Computed values

* 2H-S2W: LDA cell volume per atom 16.9 Å³ per atom [expt.: volume = 17.68 Å³/atom (diffraction)]
* monoclinic Pt2S2Se4Ti in Cm: PET-MAD-S 1.6+D3(BJ) (machine-learned potential) cell volume per atom 20.8 Å³ per atom
* tetragonal O6SnSr2Ti in I4/m: SevenNet-0+D3(BJ) (machine-learned potential) cell volume per atom 12.7 Å³ per atom
* trigonal ordered ZnSe0.5Te0.5 in P3m1: LDA cell volume per atom 24.4 Å³ per atom
* monoclinic Cd5HgS3Se3 in Pm: PBE cell volume per atom 28.1 Å³ per atom
* hcp Fe in P63/mmc: PET-OMAD-S (machine-learned potential) cell volume per atom 9.8 Å³ per atom [expt.: Fe (Im-3m): volume = 11.84 Å³/atom (diffraction)]
* orthorhombic HfO9Sr3Ta2 in Cmmm: r2SCAN cell volume per atom 13.4 Å³ per atom
* orthorhombic CCrS in Pmn2_1: PBEsol cell volume per atom 10.7 Å³ per atom